| Crystal | Symmetry | System | Method | Remark | Result | observed |
|---|---|---|---|---|---|---|
| Ge₂Si₄Ta₃ | C2 | - | PET-OMat-S (machine-learned potential) | - | V/N 15.3 A^3/atom | - |
| Ag₄F₇Fe | F-43m | - | PBE+U | - | V/N 18.9 A^3/atom | - |
| Ge₂I₃S₂Sb | Cmcm | at 0.5 GPa | DFT (PBEsol) | doubtful | harmonic mean of the directional hole effective masses 1.479 mₑ | - |
| TiW | P2₁/m | +1.5% biaxial strain in the (001) plane | rev-vdW-DF2 | - | frequency of the lowest Γ-point optical mode (negative values denote imaginary frequencies) 127.5 1/cm | - |
| B₄NP₃ | P-43m | - | SevenNet-l3i5 (machine-learned potential) | without LO-TO splitting | highest Γ-point phonon frequency 917 1/cm | - |
| vacancy-ordered double perovskite Rb2SnBr6 | Fm-3m | - | DFT (PBEsol) | - | density 4.256 g/cm^3; average nearest-neighbor distance 2.871 Å; cell parameter a 10.63 Å; mean bond length between the Rb site and its 12 nearest neighbours 3.758 Å | a = 10.678 Å (powder X-ray diffraction) |
| ordered CdSe₀.₅Te₀.₅ | R3m | - | MACE-MPA-0+D3(BJ) (machine-learned potential) | - | energy difference ΔE with respect to the Pmc21 phase 8.42 meV/atom | - |
| MgO | - | sheet | DFT-LDA | - | ionization potential 5.00 eV | - |